Formula & Symmetry & Case & Functional & Remark & Highest-frequency Γ mode without LO–TO splitting [cm-1] & experimental value \\
\hline
Ca$_{9}$Te$_{2}$Se & C2/m & - & MACE-MPA-0 (machine-learned potential) & without LO-TO splitting & 164 & - \\
CaGeTe$_{2}$ & R$\bar{3}$m & under 4 GPa pressure & PBEsol & without LO-TO splitting & 218 & - \\
CsPbInCl6 & P312 & -2.4% uniaxial strain along [11-20], other dimensions held & HSE06 & without LO-TO splitting & 265 & - \\
silicon(IV) selenide & I$\bar{4}$2d & - & r2SCAN & without LO-TO splitting & 448 & SiSe2 (bulk chain structure of edge-sharing tetrahedra, Ibam): highest zone-centre phonon 515 cm⁻¹ (Raman) \\
CaGa$_{2}$Si$_{2}$ & P$\bar{3}$m1 & - & PET-OMat-S (machine-learned potential) & without LO-TO splitting & 290 & - \\
Zr$_{2}$MoAu & Fm$\bar{3}$m & - & EAM (force field) & without LO-TO splitting & 183 & - \\
HfFeIrIn & F$\bar{4}$3m & under biaxial strain of +2.4% in the (110) plane & PET-MAD-S 1.6 (machine-learned potential) & without LO-TO splitting & 218 & - \\
ordered Mg$_{0.2}$Cd$_{0.4}$Hg$_{0.4}$Te & Imm2 & - & r2SCAN & without LO-TO splitting & 263 & - \\